Simulation summary

## ordered MgTe0.25Se0.75 (No. 160), (0001) in-plane biaxial strain of -1%
PBE results
CBM effective mass: 0.19 m0

## ordered Mg0.5Zn0.5Ag3 (No. 123)
LDA results
mean atomic volume: 15.9 Å^3/atom

## Ba2InTaO6 (barium indium tantalate) (No. 123), -1.5% biaxial strain in (110), no Poisson relaxation
PBE results
remark: doubtful
CBM effective mass: 0.44 m0

## SnF2 (tin(II) fluoride) (No. 92)
PBE results
a-axis length: 5.287 Å
length of lattice vector c: 8.584 Å
ρ_calc: 4.338 g/cm³
average nearest-neighbour interatomic distance: 2.120 Å
minimum first-shell coordination distance d_min of Sn: 2.120 Å
first-shell Sn bond distance (max.): 2.367 Å
measured: SnF2 (monoclinic, C2/c): density = 4.87 g/cm³ (single crystal)

## fcc copper
r2SCAN results
second-order elastic constant C44: 91.42 GPa
Poisson's ratio νH in the Hill approximation: 0.342
aggregate compressional wave velocity VP: 5.095 km s⁻¹
transverse wave speed cT in a polycrystalline solid: 2.497 km s⁻¹
Debye temperature ΘD from the average sound velocity: 370.4 K
measured: C44 = 75 GPa (from elastic measurements), Poisson's ratio = 0.326, longitudinal speed of sound = 4620 m/s (mode not stated in source), transverse speed of sound = 2.27 km/s (approximate), Debye temperature = 315 K (fcc, mean value)

## Er-Zn-Pb compound ErZnPb (No. 216), (001) in-plane biaxial strain of +1.5%
PBEsol results
remark: not the ground state
magnetic moment per atom: 0.78 μB per atom

## ordered Hg0.5Zn0.5I2, 2D sheet
PBE results
remark: doubtful: it relaxed to a cell whose proportions differ from the given one's by over 8%
ionization potential: 6.32 eV

## SiO2 (silicon dioxide) (No. 152), (0001) in-plane biaxial strain of +3.6%
HSE06+D4 results
calculated minimum direct band gap: 7.944 eV
measured: unstrained SiO2 (P42/mnm): optical gap = 8.75 eV (single crystal, 290 K, optical absorption threshold)

## indium gallium nitride (InGa2N3) (No. 8), -3% uniaxial strain parallel to [010]
PW91 results
remark: doubtful
direction-averaged hole mass mh (harmonic mean): 0.176 m0

## zirconium platinum selenide (ZrPt2Se6) (No. 164), (0001) in-plane biaxial strain of +1.2%
vdW-DF results
calculated band gap: 0.00 eV

## hafnium titanium nitride (HfTiN) (No. 65)
PW91 results
DOS near EF (about ±0.2 eV): 0.464 states/eV per atom

## BiAgSeTe (No. 160)
PBEsol results
mean atomic volume: 31.8 Å^3/atom

## ordered Ge0.5Si0.5O2 (No. 65), (001) in-plane biaxial strain of -1%
PET-OMat-S (machine-learned potential) results
strain energy per atom: 2.174 meV per atom
average in-plane stress (tensile positive): -4.043 GPa

## ordered Mg0.5Hg0.5Se (No. 115)
PBE0 results
calculated minimum direct band gap: 2.055 eV

## rubidium yttrium chromium oxide (RbYCr2O6) (No. 123), -2.4% uniaxial strain parallel to [100]
HSEsol results
highest spin moment of any atom: 1.809 μ_B

## strontium hafnium tin oxide (Sr2HfSnO6) (No. 123), initially P4mm
PBEsol results
ΔE relative to P4/mmm: 0.00 meV per atom

## ordered Hg0.5Zn0.5Se (No. 160), (0001) in-plane biaxial strain of -2%
PBEsol results
remark: without LO-TO splitting
top zone-centre optical mode: 214 cm-1

## ordered W0.5Mo0.5O3 (No. 25)
HSE06@PBE results
calculated minimum direct band gap: 2.303 eV

## ReSSe (No. 186)
PBE+D3(BJ) results
bulk modulus: 55 GPa

## scandium bismuth aluminum oxide (Sc2BiAlO6) (No. 187), 16 GPa
r2SCAN results
direction-averaged hole mass mh (harmonic mean): 0.937 m0

## vanadium niobium oxide (VNbO4) (No. 65)
r2SCAN results
remark: doubtful: it includes the strain energy of another functional's geometry
ΔHf: -2.70 eV atom⁻¹

## Ti2Sn3O10 (Cmmm)
rigid-ion Morse (force field) results
remark: without LO-TO splitting
top zone-centre optical mode: 873 cm-1

## 3R-CuScO2, shear strain of +1.5% between the [11-20] and [1-100] directions
PBE+U results
remark: doubtful
CBM effective mass: 0.67 m0

## ordered GaSb0.25P0.75 (No. 215), same cell size and shape as Al4SbP3
GFN1-xTB (tight binding) results
aggregate compressional wave velocity VP: 5.523 km s⁻¹
transverse wave speed cT in a polycrystalline solid: 2.663 km s⁻¹
Debye temperature ΘD from the average sound velocity: 317.6 K

## GaAl3P2Sb2 (P-4m2)
PBE results
CBM effective mass: 0.14 m0

## GaB5N4As2 (Amm2)
PBE+D3(BJ) results
ΔHf: -0.02 eV atom⁻¹

## tantalum tungsten molybdenum nitride (TaWMo2N2) (No. 11), +3% strain along the [100] axis, no transverse cell relaxation
PBEsol results
remark: doubtful
strain energy per atom: 17.23 meV per atom

## ordered CdSe0.5Te0.5 (No. 8)
PBEsol results
mean atomic volume: 31.1 Å^3/atom

## ordered W0.5Mo0.5N (No. 194)
PBEsol results
DOS near EF (about ±0.2 eV): 0.335 states/eV per atom

## cubic perovskite BZO, initially P4mm
HSE06@PBE results
calculated minimum direct band gap: 5.234 eV
measured: smallest direct gap = 4.86 eV (cubic perovskite, UV-visible transmittance)

## Au4InBi (P-6m2), at 8 GPa
PBEsol results
DOS near EF (about ±0.2 eV): 0.342 states/eV per atom

## Ta3N5 (tritantalum pentanitride) (No. 44), (001) in-plane biaxial strain of +1.5%
HSE06@PBE results
calculated minimum direct band gap: 2.625 eV